Ti$_3$Ir$_2$NiSi$_3$ [P-62m, no. 189] | PBEsol | bulk modulus B$_0$ 212 GPa
lithium niobate-type MgTiO$_3$ | SevenNet-0+D3(BJ) (machine-learned potential) | bulk modulus B$_0$ 163 GPa; vs experiment: MgTiO3 (R-3): bulk modulus 161 GPa (single crystal, high-pressure single-crystal X-ray diffraction)